alpha-quartz SiO2 / PBE0 / electronic band gap at the PBE0 level 8.55 eV; vs measured: band gap = 8.9 eV (hexagonal, direct)
manganese iron oxide (Mn2FeO3) [#15] / PBE0 / electronic band gap at the PBE0 level 3.13 eV
Li3BeBrF4 [R3m] / PBE0 / electronic band gap at the PBE0 level 8.10 eV
cobalt palladium chloride (Co2PdCl6) [#164] / PBE0 / electronic band gap at the PBE0 level 3.05 eV
CdCl2-type CoCl2 [#166] / PBE0 / electronic band gap at the PBE0 level 5.03 eV; vs measured: optical gap = 3.35 eV (single crystal, charge-transfer absorption edge)
magnesium cobalt fluoride (Mg2CoF6) [#136] / PBE0 / electronic band gap at the PBE0 level 6.08 eV
manganese fluoride (MnF3) [#148] / PBE0 / electronic band gap at the PBE0 level 1.71 eV
calcium actinium fluoride (CaAcF5) [#123] / PBE0 / electronic band gap at the PBE0 level 9.65 eV